{"formula": "NiAs-type titanium arsenide", "sg": "P6_3/mmc, #194", "case": "+1.6% biaxial strain in the (0001) plane", "xc": "MS2", "theoretical band gap [eV]": 0.00}
{"formula": "HfPtS4", "sg": "P2/m", "case": "+1.5% uniaxial strain along [100]", "xc": "PBE+D3(BJ)", "distance from Pt to its farthest first-shell neighbor [Å]": 2.439, "average Poisson strain [%]": -0.156}
{"formula": "cubic zinc sulfide", "xc": "PBE", "mean high-frequency relative permittivity": 5.923, "lab value": "electronic permittivity 5.13"}
{"formula": "LiCdPO4", "sg": "I-4", "case": "-0.8% biaxial strain in the (110) plane", "xc": "HSE06@PBE", "theoretical smallest direct gap [eV]": 5.466}
{"formula": "HgZnTe2", "sg": "R3m, #160", "xc": "PET-OMat-S+D3(BJ) (machine-learned potential)", "elastic tensor component C44 [GPa]": 14.59, "polycrystalline Poisson's ratio ν (Hill average)": 0.333, "longitudinal wave velocity of the polycrystalline aggregate [km/s]": 3.055, "shear sound speed (polycrystalline) [km/s]": 1.530, "θD from the mean sound velocity [K]": 161.7}
{"formula": "W3MoS8", "sg": "Pmm2, #25", "case": "+0.8% biaxial strain in the (010) plane", "xc": "GFN1-xTB (tight binding)", "orientationally averaged effective hole mass (harmonic average) [m0]": 0.738, "energy relative to the unstrained structure [meV/atom]": 1.521, "mean in-plane normal stress in the tension-positive convention [GPa]": 1.750}
{"formula": "β-Si3N4", "sg": "P63/m", "case": "started as P63", "xc": "PET-OMAD-S+D3(BJ) (machine-learned potential)", "relative energy vs. the P63/m polymorph [meV/atom]": 0.00}
{"formula": "La2TaNbO8", "sg": "C2, #5", "case": "-0.75% biaxial strain in the (100) plane", "xc": "PET-OMat-S+D3(BJ) (machine-learned potential)", "energy relative to the unstrained structure [meV/atom]": 0.849, "mean in-plane normal stress in the tension-positive convention [GPa]": -1.382}
{"formula": "ScVAs2", "sg": "R-3m, #166", "case": "-0.8% biaxial strain in the (0001) plane", "xc": "PBEsol", "magnetic moment per atom [μB/atom]": 0.38}
{"formula": "copper silver selenide", "sg": "Cmcm, #63", "case": "+1.8% shear strain between [001] and [100]", "xc": "MACE-MPA-0+D3(BJ) (machine-learned potential)", "lowest optical phonon frequency at Γ (imaginary shown as negative) [1/cm]": 37.56}
{"formula": "CdI2", "case": "sheet, +3% biaxial strain in its plane", "xc": "PBEsol", "theoretical band gap [eV]": 2.55}
{"formula": "CaMgAsI", "sg": "Pmm2, #25", "case": "+1% biaxial strain in the (001) plane", "xc": "HSE06@PBE", "theoretical band gap [eV]": 1.80}
{"formula": "alpha-strontium disilicide", "xc": "r²SCAN", "atomic volume [Å^3/atom]": 23.4, "lab value": "volume 23.04 Å³/atom (diffraction)"}
{"formula": "BaSrZr2O6", "sg": "P4/mmm, #123", "case": "at 2 GPa", "xc": "PBE", "cell length a [Å]": 4.187, "lattice parameter c [Å]": 8.374, "mass per unit volume [g cm⁻³]": 5.693, "mean nearest-neighbour (NN) spacing [Å]": 2.257, "shortest bond length from Zr to its first coordination sphere [Å]": 2.064, "distance from Zr to its farthest first-shell neighbor [Å]": 2.122}
{"formula": "GeZrO4", "sg": "P-4m2", "xc": "TPSS", "atomic volume [Å^3/atom]": 10.8, "lab value": "GeZrO4 (I41/a): volume 10.41 Å³/atom (diffraction)"}
{"formula": "BST50", "sg": "P4/mmm, #123", "case": "+2.4% biaxial strain in the (100) plane, other dimensions held", "xc": "PBE", "mean nearest-neighbour (NN) spacing [Å]": 2.179, "shortest bond length from Ti to its first coordination sphere [Å]": 1.990, "distance from Ti to its farthest first-shell neighbor [Å]": 2.092}